{"formula": "LaHg2", "sg": "P6/mmm, hexagonal", "case": "(11-20) facet, 12.5-Å-thick slab", "xc": "GGA-PBEsol", "average DOS within approximately ±0.2 eV of the Fermi level [states/eV per atom]": 0.866}
{"formula": "2H-MoTe2", "sg": "P63/mmc", "case": "V substituting for Mo, 1 in 8", "xc": "SCAN+rVV10", "total magnetization of the cell [μ_B]": 0.935, "largest atomic spin magnetic moment [μ_B]": 0.917}
{"formula": "CaCoNiGe2", "sg": "I-4m2, tetragonal", "case": "point defect Ir_Co, sublattice concentration 1/5", "xc": "HSE06 hybrid DFT", "remark": "doubtful", "energy of substitution [eV]": -1.12}
{"formula": "Ra2IBr7", "sg": "P1, triclinic", "xc": "HSE06 hybrid DFT", "remark": "doubtful: it includes the strain energy of another functional's geometry", "formation energy referenced to the P-1 phases of RaI4 and RaBr4 [meV per atom]": -34.62}
{"formula": "Ca3NiAl3Si2", "sg": "P-62m, hexagonal", "case": "(10-10) facet, 17.7-Å-thick slab", "xc": "HISS", "average DOS within approximately ±0.2 eV of the Fermi level [states/eV per atom]": 0.428}
{"formula": "InAsF6", "sg": "R-3, rhombohedral", "case": "(11-20) facet, 3.8-Å-thick slab", "xc": "r2SCAN+SOC", "CBM depth below vacuum [eV]": 3.27}
{"formula": "CrTeSe4", "sg": "P2/m, monoclinic", "xc": "HSE06 hybrid DFT", "largest atomic spin magnetic moment [μ_B]": 3.050}
{"formula": "Ni2AgSi", "sg": "P4/mmm", "xc": "SCAN+rVV10", "remark": "doubtful: it includes the strain energy of another functional's geometry", "formation enthalpy [eV atom⁻¹]": -0.28}
{"formula": "Re2SSe2Te", "sg": "P-1, triclinic", "xc": "r2SCAN+D3(BJ)", "hole effective mass (harmonic mean over directions) [m0]": 0.902}
{"formula": "LaRhNiSi2", "sg": "P4/nmm", "case": "(100) surface, 6.1 Å film", "xc": "WC", "work function φ [eV]": 3.63}
{"formula": "rubidium aluminate (RbAlO2)", "sg": "I-42d, tetragonal", "case": "(1 1 0) facet, 4.0-Å-thick slab", "xc": "SevenNet-l3i5 (machine-learned potential)", "specific surface energy [J/m2]": 1.03}
{"formula": "YTaN2", "sg": "R-3m, rhombohedral", "case": "(10-10) facet, 3.7-Å-thick slab", "xc": "HSE06 hybrid DFT", "remark": "doubtful", "average DOS within approximately ±0.2 eV of the Fermi level [states/eV per atom]": 0.242}
{"formula": "Ba5Zn4Ga", "sg": "P4/mmm, tetragonal", "case": "(1 0 1) facet, 11.7-Å-thick slab", "xc": "HISS", "work function φ [eV]": 2.77}
{"formula": "NaAgIn2Te4", "sg": "I-42m, tetragonal", "xc": "r2SCAN meta-GGA", "cell length a [Å]": 6.423, "unit cell dimension c [Å]": 13.95}
{"formula": "Ti2MoAu", "sg": "Fm-3m, cubic", "case": "(1 1 0) facet, 11.1-Å-thick slab", "xc": "GGA-PBEsol", "specific surface energy [J/m2]": 2.16}
{"formula": "TaAu5", "sg": "P4/mmm, tetragonal", "xc": "PET-OMAD-S (machine-learned potential)", "lowest Γ-point phonon frequency excluding acoustic modes (imaginary reported as negative) [cm-1]": 41.85}
{"formula": "Sc3FeIn3Ge2", "sg": "P-62m, hexagonal", "case": "(10-10) facet, 18.3-Å-thick slab", "xc": "r2SCAN meta-GGA", "work function φ [eV]": 3.52}
{"formula": "Hf2ZrIrN", "sg": "Cmcm", "case": "(110) surface, 12.4 Å film", "xc": "HSE06 hybrid DFT", "work function φ [eV]": 3.51}
{"formula": "Pb5SnSe4S2", "sg": "P2/m, monoclinic", "xc": "DFT-LDA", "remark": "doubtful: the gap is so narrow that the bands may be crossed or inverted", "calculated band gap Eg [eV]": 0.04}
{"formula": "SrCa2Te3", "sg": "P-3m1, trigonal", "case": "point defect Sb_Te (next to 3 Ca and 3 Sr), sublattice concentration 1/12", "xc": "r2SCAN+D3(BJ)", "remark": "doubtful: it includes the strain energy of another functional's geometry", "energy of substitution [eV]": 2.64}
{"formula": "BaMg3", "sg": "Fm-3m, cubic", "case": "(1 1 0) facet, 22.0-Å-thick slab", "xc": "N12-SX", "calculated band gap Eg [eV]": 0.00}
{"formula": "Pd2AgSn4", "sg": "R-3m", "case": "Sb substituting for Sn (10-fold site), 1 in 16", "xc": "HSE06 hybrid DFT", "average DOS within approximately ±0.4 eV of the Fermi level [states/eV per atom]": 0.326}
{"formula": "Sc5Te2", "sg": "Cmcm, orthorhombic", "case": "point defect V_Te^{×} (site 1 of 2), supercell size: 28 atoms", "xc": "r2SCAN+SOC", "average DOS within approximately ±0.4 eV of the Fermi level [states/eV per atom]": 0.979}
{"formula": "zirconium triselenide (ZrSe3)", "sg": "P21/m, monoclinic", "xc": "r2SCAN meta-GGA", "calculated widest DOS gap near the Fermi level EF [eV]": 0.623, "calculated energy gap between occupied and unoccupied states [eV]": 0.623, "observed": "optical gap = 1.2 eV (ZrSe3 type, optical absorption)"}
{"formula": "dititanium carbide (Ti2C)", "sg": "P-3m1, trigonal", "xc": "HISS", "average DOS within approximately ±0.4 eV of the Fermi level [states/eV per atom]": 0.496}
{"formula": "Ag5Al3", "sg": "R3m, rhombohedral", "case": "point defect Li_Ag (site 4 of 5), sublattice concentration 1/20", "xc": "r2SCAN meta-GGA", "cell length a [Å]": 2.914, "unit cell dimension c [Å]": 54.19, "doped-site bond distance d_avg, averaged over the 12 nearest neighbours [Å]": 2.873, "volume change per atom [%]": -0.539}
{"formula": "MnRh6Pt", "sg": "Pmmm, orthorhombic", "xc": "r2SCAN meta-GGA", "average DOS within approximately ±0.4 eV of the Fermi level [states/eV per atom]": 1.278, "largest atomic spin magnetic moment [μ_B]": 3.803}
{"formula": "Sc2O3", "sg": "R-3c", "xc": "MN15", "cell volume per atom [Å³/atom]": 11.7, "observed": "Sc2O3 (Ia-3): volume = 11.92 Å³/atom (diffraction)"}
{"formula": "B2 VTc", "case": "(1 1 0) facet, 4.2-Å-thick slab", "xc": "r2SCAN+SOC", "specific surface energy [J/m2]": 3.06}
{"formula": "Sr2ScO3F", "sg": "P4/nmm, tetragonal", "xc": "SevenNet-0 (machine-learned potential)", "lowest Γ-point phonon frequency excluding acoustic modes (imaginary reported as negative) [cm-1]": 23.60}
{"formula": "Cr2RhN", "sg": "R3m", "xc": "HSE06 hybrid DFT", "average DOS within approximately ±0.2 eV of the Fermi level [states/eV per atom]": 0.644, "mean Fermi velocity ⟨vF⟩ [10⁵ m/s]": 3.624}
{"formula": "Cu7Zn2", "sg": "P-62m, hexagonal", "xc": "MACE-MPA-0 (machine-learned potential)", "remark": "without LO-TO splitting", "ω_max(Γ) [cm-1]": 227}